Crystal & Symmetry & System & Theory & Remark & Result & experimental value \\
\hline
ScGa4AlAs6 & P3m1 & - & PBEsol & doubtful & mean clamped-ion dielectric constant 12.61; direction-averaged n(0) 3.551 & - \\
Au2CuPS4 & I-4 & - & r2SCAN+D3(BJ) & doubtful & mean clamped-ion dielectric constant 10.71; direction-averaged n(0) 3.272 & - \\
Al5PAsSb3 & Imm2 & at 1 GPa & r²SCAN & doubtful & mean clamped-ion dielectric constant 9.350; direction-averaged n(0) 3.058 & - \\
K2YO6Cl & Fm-3m & - & PBEsol & doubtful & mean clamped-ion dielectric constant 4.247; direction-averaged n(0) 2.061 & - \\
BaSnS3 & C2/m & - & PBEsol & doubtful & mean clamped-ion dielectric constant 7.431; direction-averaged n(0) 2.726 & - \\
K2HfF4BrCl & Cm & - & EV93 & - & mean clamped-ion dielectric constant 2.353; direction-averaged n(0) 1.534 & - \\
SrHgF4 & P4/mmm & - & AK13 & - & mean clamped-ion dielectric constant 2.507; strong optical absorption onset E_onset at 10 μm⁻¹ 4.674 eV; optical reflectivity at a wavelength of 589 nm 5.020 %; optical constant n at 589 nm 1.577; k (589 nm) 0.000; optical constant n at 193 nm 1.712 & - \\
K2CaHfS4 & P2/m & - & PBEsol & doubtful & mean clamped-ion dielectric constant 5.361; direction-averaged n(0) 2.315 & - \\
Ba2AlIn3O8 & P3 & - & r²SCAN & - & mean clamped-ion dielectric constant 3.434; direction-averaged n(0) 1.853; refractive index difference ne − no -0.083 & - \\
Pb4Cd2Se3S3 & C2 & - & PBEsol & doubtful: it relaxed to a cell whose proportions differ from the given one's by over 8% & mean clamped-ion dielectric constant 16.46; direction-averaged n(0) 4.057 & - \\
CaTiF6 & Fm-3m & under uniaxial strain of +1% in the [110] direction & r²SCAN & - & mean clamped-ion dielectric constant 2.048; direction-averaged n(0) 1.431 & - \\
LaS2 & Immm & - & PBEsol & - & mean clamped-ion dielectric constant 6.441; direction-averaged n(0) 2.538 & - \\
BaSr3SbBr5 & Imm2 & (010)-plane biaxial strain: -2.4% & PBEsol & doubtful & mean clamped-ion dielectric constant 4.540; direction-averaged n(0) 2.131 & - \\
NaLiCdTiO4 & I-4 & - & PBEsol & - & mean clamped-ion dielectric constant 3.635; direction-averaged n(0) 1.907; refractive index difference ne − no 0.067 & - \\
Ca2ScTaO6 & Fm-3m & - & LDA & - & mean clamped-ion dielectric constant 4.818; direction-averaged n(0) 2.195; refractive index difference ne − no 0.000 & - \\
chalcopyrite MgSiP2 & I-42d & +2% uniaxial strain along [110], other dimensions held & PBEsol & doubtful & mean clamped-ion dielectric constant 8.941; direction-averaged n(0) 2.990 & unstrained MgSiP2 (I-42d): electronic permittivity = 7.423 (single crystal, in the basal plane, ellipsometry) \\
Y2CF2 & P-3m1 & - & PBEsol & doubtful & mean clamped-ion dielectric constant 7.140; direction-averaged n(0) 2.672 & - \\
ZnCN2 & R-3m & - & PBEsol & - & mean clamped-ion dielectric constant 5.012; direction-averaged n(0) 2.239 & - \\
ordered AgCl0.75Br0.25 & Pm-3m & - & AM05 & - & mean clamped-ion dielectric constant 5.511; direction-averaged n(0) 2.348; refractive index difference ne − no 0.000 & - \\
NaGeH3 & P21/m & - & r2SCAN+D3(BJ)-ATM & - & mean clamped-ion dielectric constant 3.939; direction-averaged n(0) 1.985 & - \\
Rb2Ag2TiSe4 & C222 & - & PBEsol & - & mean clamped-ion dielectric constant 5.735; direction-averaged n(0) 2.395 & - \\
NaCl & P63/mmc & - & PBEsol & - & mean clamped-ion dielectric constant 2.228; direction-averaged n(0) 1.493; refractive index difference ne − no 0.033 & NaCl (Fm-3m): refractive index = 1.53 (at 520 nm); NaCl (cubic, Fm-3m): electronic permittivity = 2.25 \\
Al2SiGeP2 & Cm & - & r²SCAN & doubtful & mean clamped-ion dielectric constant 9.354; direction-averaged n(0) 3.058 & - \\
Cs2TlVSe4 & I-42m & - & PBEsol+U & - & mean clamped-ion dielectric constant 5.491; direction-averaged n(0) 2.343 & - \\